Q: What does DFT-PBEsol give for BaSeO (space group Cc, #9)?
A: The volume is 24.5 A^3/atom.

Q: What does PET-OMat-S (machine-learned potential) give for GaAl5Sb3As3 (space group P3m1)?
A: The volume is 26.9 A^3/atom.

Task: estimate the DFT-PBE result for SrHg (space group Pm-3m).
Answer: volume 32.7 A^3/atom
Measurements on it find a volume of 30.16 Å³/atom (diffraction).

Q: What does DFT-PBEsol give for Mn3FeNi4 (space group P4/mmm, #123) (-2% (001) biaxial strain)?
A: The volume is 11.5 A^3/atom.